Computed values

Crystal  Symmetry  Case  Functional  Result  observed
niobium(III) nitride (NbN)  #225  -  PBE+SOC  Poisson's ratio (Hill average) 0.328; longitudinal speed of sound in a polycrystal 7.549 km/s; transverse speed of sound in a polycrystal 3.820 km/s; elastic Debye temperature 576.7 K  Poisson's ratio = 0.26 (sound velocity), Debye temperature = 363 K (calorimetric, heat capacity); NbN (hexagonal epsilon-NbN, P63/mmc): longitudinal speed of sound = 8.77 km/s (ceramic, 300 K, ultrasonic interferometry), transverse speed of sound = 4.91 km/s (ceramic, 300 K, ultrasonic interferometry)
C3Si  P-4m2  -1% biaxial strain in the (001) plane  rSCAN  energy relative to the unstrained cell 3.326 meV/atom; mean in-plane stress, positive in tension -6.660 GPa  -
cubic CsO4Cl  #216  -  PBE+D3(BJ)  mean electron mass 0.57 electron masses  -
InBPSb  R3m  -  DFT-r2SCAN  lowest optical phonon at the zone centre (negative if imaginary) 68.34 cm⁻¹  -